First-principles data

Compound  Symmetry  Case  Functional  Remark  top zone-centre optical mode [cm-1]  lab value
NiAs-type RhBi  P6$_{3}$/mmc  -  r2SCAN  without LO-TO splitting  197  -
ScNbO4  F-43m  on the lattice of AlNbO4  HSE06  without LO-TO splitting  1268  -
CsPOBrCl3  P1  -  PET-OMAD-S (machine-learned potential)  without LO-TO splitting  1180  -
Cu$_{3}$SbS$_{4}$  P$\bar{4}$3m  -1.2% uniaxial strain along [111]  r2SCAN  without LO-TO splitting  306  Cu3SbS4 (I-42m): highest zone-centre phonon 344 cm⁻¹ (film, Raman)
Al$_{4}$Sb$_{3}$As  R$\bar{3}$m  -  PET-MAD-S 1.6 (machine-learned potential)  without LO-TO splitting  272  -
MgCd3Hg2Te6  P3m1  +3.6% uniaxial strain along [1-100]  r2SCAN  without LO-TO splitting  257  -
Sc3Cu3SiGe2  P-62m  -  PET-OMat-S (machine-learned potential)  without LO-TO splitting  295  -
CdHgS$_{2}$  P$\bar{4}$m2  at 8 GPa  HSE06  without LO-TO splitting  326  -
Au$_{2}$AgZn  P4mm  -  PET-MAD-S 1.6 (machine-learned potential)  doubtful: it relaxed to a cell whose proportions differ from the given one's by over 8%; without LO-TO splitting  165  -
Mg$_{2}$Al$_{2}$S$_{3}$Te$_{2}$  P$\bar{3}$m1  -  r2SCAN+D3(BJ)  without LO-TO splitting  574  -
MgHf3P4  Pm-3m  -  PBEsol  without LO-TO splitting  342  -
Sc$_{2}$SnP  Cmcm  -  PET-OMat-S (machine-learned potential)  without LO-TO splitting  362  -
NbRu$_{2}$Pt  P4/mmm  +1.12% shear strain between [100] and [001]  PET-OMat-S (machine-learned potential)  without LO-TO splitting  197  -
AgGaCl$_{3}$Br  P1  +2% uniaxial strain along [100]  PET-OMAD-S (machine-learned potential)  without LO-TO splitting  350  -
RbMgBi  P4/nmm  -  PBEsol  without LO-TO splitting  242  -
Zr2RuRh  Fm-3m  -  r2SCAN  without LO-TO splitting  207  -